First-principles data

| compound | space group | case | theory | remark | result | experiment |
|---|---|---|---|---|---|---|
| α-Zr | P63/mmc | (11-20) surface, 11.1 Å film | DFT-r2SCAN | - | work function Φ 3.04 eV | Zr (P63/mmc): work function = 4.05 eV (photoelectric measurement) |
| rhombohedral GeSb2SeTe3 | R3m, rhombohedral | 2D slab, 1 monolayer | rev-vdW-DF2 | doubtful | electron affinity χ 5.03 eV | - |
| orthorhombic AsGa2InP2 | Imm2, orthorhombic | - | DFT-PBEsol | - | calculated VBM–CBM gap 0.44 eV | - |
| orthorhombic manganese monophosphide(001) surface | Pnma, orthorhombic | thickness t = 5.8 Å | DFT-PBE | - | work function Φ 5.02 eV | - |